We ran DFT-r2SCAN on MgNiTe2 [P-3m1] and found that its net magnetic moment is 0.00 μB/atom. We ran DFT-r2SCAN on the (001) surface of La$_{2}$InN (lanthanum indium nitride) [Cmcm, No. 63] and found that its work function is 2.61 eV. When Nb$_{2}$Se$_{2}$S [P2$_{1}$/m, No. 11] is calculated with DFT-r2SCAN, the shear modulus is 42 GPa and the Young's modulus is 107 GPa. When Cu$_{3}$GaSe$_{4}$ (copper gallium selenide) [I$\bar{4}$2m, No. 121] is calculated with DFT-r2SCAN, the formation energy is -0.40 eV/atom. When CoOsS$_{4}$ (cobalt osmium sulfide) [P2$_{1}$/c, No. 14] is calculated with DFT-r2SCAN, the bulk modulus is 148 GPa. We ran DFT-HSE06 on Hf$_{3}$Ni$_{3}$Sb$_{4}$ (hafnium nickel antimonide) [I$\bar{4}$3d, No. 220] and found that its lattice thermal conductivity along a at 300 K by the Boltzmann equation in HSE06 is 3.30 W/(m K), its lattice thermal conductivity along b at 300 K by the Boltzmann equation in HSE06 is 3.30 W/(m K), its lattice thermal conductivity along c at 300 K by the Boltzmann equation in HSE06 is 3.30 W/(m K), its free path beyond which half of the heat is carried at 300 K by the Boltzmann equation in HSE06 is 50.9 nm, its mean lattice thermal conductivity with one isotope of each element at 300 K by the Boltzmann equation in HSE06 is 3.33 W/(m K) and its share of the heat-carrying phonons' scattering that is by four-phonon collisions at 300 K by the Boltzmann equation in HSE06 is 3.5 %. Experiment gives it a thermal conductivity of 2.7 W/(m K) (polycrystal, 295 K, measured total thermal conductivity). We ran r²SCAN+rVV10 on cubic Li$_{2}$S and found that its density is 1.67 g/cm³, its energy above competing phases is -793 meV/atom and its cohesive energy is 3.62 eV/atom. Experimentally, it has a density of 1.66 g/cm³ (given as specific gravity) and a cohesive energy of 3.625 eV per atom (antifluorite). We ran r²SCAN+rVV10 on a NbICl$_{3}$(013) slab [Immm, No. 71] and found that its surface energy is 0.13 J/m2. When ZrSi2O6 [C2/c] is calculated with DFT-HSE06 (remark: without LO-TO splitting), the highest zone-center phonon frequency is 1116 cm-1. We ran DFT-HSE06 on Sr4BiAsO [I4mm] and found that its calculated band gap is 1.66 eV. When Ti$_{2}$NbBi intermetallic [P4$_{2}$/mmc, No. 131] is calculated with DFT-r2SCAN, the density is 8.74 g/cm³, the energy above competing phases is 77 meV/atom, the cohesive energy is 4.63 eV/atom and the states at Fermi level is 0.75 per eV per atom. When SmRh$_{3}$C (samarium rhodium carbide) [Pm$\bar{3}$m, No. 221] is calculated with DFT-r2SCAN, the phonon-limited resistivity at 300 K along the best direction in r2SCAN is 22.01 μΩ cm. When Y$_{2}$CuAl$_{3}$ intermetallic [R$\bar{3}$m, No. 166] is calculated with DFT-r2SCAN, the formation energy is -0.51 eV/atom. When A15 W3Si [Pm-3n] is calculated with DFT-r2SCAN, the bulk modulus is 297 GPa. We ran DFT-r2SCAN on Ge$_{2}$Te$_{3}$ [C2/m, No. 12] and found that its formation energy is -0.04 eV/atom. When CuHg2InSe4 [I-42m] (temperature: 300) is calculated with Boltzmann equation in the hybrid HSE06, the mean width of the phonons, as a share of their frequency, at 300 K by the Boltzmann equation in HSE06 is 4.68 % and the share of the lattice thermal conductivity that is tunnelling between modes at 300 K by the Boltzmann equation in HSE06 is 6.54 %. We ran DFT-r2SCAN on AlSbO3 [P21/c] and found that its lattice thermal conductivity in its best direction at 300 K by the Boltzmann equation in r2SCAN is 5.16 W/(m K). We ran DFT-r2SCAN on YFe2B2 [I4/mmm] and found that its volume is 11.9 Å³/atom. We ran DFT-r2SCAN on ZnGaAsS [R3m] and found that its lattice thermal conductivity along a at 300 K by the Boltzmann equation in r2SCAN is 20.43 W/(m K), its lattice thermal conductivity along b at 300 K by the Boltzmann equation in r2SCAN is 20.43 W/(m K), its lattice thermal conductivity along c at 300 K by the Boltzmann equation in r2SCAN is 20.00 W/(m K), its free path beyond which half of the heat is carried at 300 K by the Boltzmann equation in r2SCAN is 197.8 nm, its mean lattice thermal conductivity with one isotope of each element at 300 K by the Boltzmann equation in r2SCAN is 20.85 W/(m K) and its share of the heat-carrying phonons' scattering that is by four-phonon collisions at 300 K by the Boltzmann equation in r2SCAN is 9.8 %. When CaAs2P [P-1] (temperature: 300, mass of: P, mass: 74.9) is calculated with Boltzmann equation in r²SCAN+rVV10, with P's mass set to 74.9 (remark: without scattering by electrons), the lattice thermal conductivity along b at 300 K by the Boltzmann equation in r2SCAN, with one element's mass changed is 3.25 W/(m K) and the lattice thermal conductivity along c at 300 K by the Boltzmann equation in r2SCAN, with one element's mass changed is 4.36 W/(m K). When PrVO$_{3}$ (praseodymium vanadium oxide) [P2$_{1}$/c, No. 14] is calculated with r²SCAN+U, the density is 6.62 g/cm³. In experiments on PrVO3 (perovskite, Pnma), the density is 6.759 g/cm³ (from unit-cell volume). When Ca$_{3}$MgTe$_{4}$ (calcium magnesium telluride) [Cmmm, No. 65] is calculated with r²SCAN+rVV10, the volume is 30.5 Å³/atom. When a μ-Nb$_{6}$Co$_{7}$(01$\bar{1}$2) slab [R$\bar{3}$m, No. 166] is calculated with r²SCAN+rVV10, the work function is 4.30 eV. When Sn6SiO8 [P63mc] is calculated with DFT-r2SCAN, the density is 5.24 g/cm³, the energy above competing phases is 45 meV/atom and the cohesive energy is 4.81 eV/atom. We ran DFT-r2SCAN on Sc$_{2}$CSb [P6$_{3}$/mmc, No. 194] and found that its root-mean-square Fermi velocity is 7.28 10⁵ m/s. We ran r²SCAN+U on a BaBi$_{3}$Fe$_{3}$TiO$_{12}$(10$\bar{1}$1) slab [R3, No. 146] and found that its surface energy is 1.00 J/m2. When the (20$\bar{2}$1) surface of Y$_{2}$CuGe$_{3}$ (yttrium copper germanide) [P6/mmm, No. 191] is calculated with r²SCAN+rVV10, the surface energy is 1.10 J/m2. When LaNi$_{5}$In intermetallic [P6$_{3}$/mmc, No. 194] is calculated with Meep, on r²SCAN, the contrast of the mask's dense lines is 93.0 % and the mask's difference in best focus between two pitches is 12.3 nm. When Ti3InN [Pm-3m] is calculated with r²SCAN+rVV10, the volume is 14.6 Å³/atom. We ran DFT-r2SCAN on γ-Ga and found that its calculated band gap is 0.00 eV. Experimentally, Ga (Cmce) has a band gap of 0 eV (a metal, no gap). We ran PBEsol+U+V (U and V by linear response) on Ag$_{11}$V$_{6}$O$_{26}$ (silver vanadium oxide) [P$\bar{1}$, No. 2] (element: Ag) and found that its largest moment of an atom by PBEsol+U+V is 0.50 μB. When AgGaTeSe [I2$_{1}$2$_{1}$2$_{1}$, No. 24] is calculated with r²SCAN+rVV10, the bulk modulus is 52 GPa.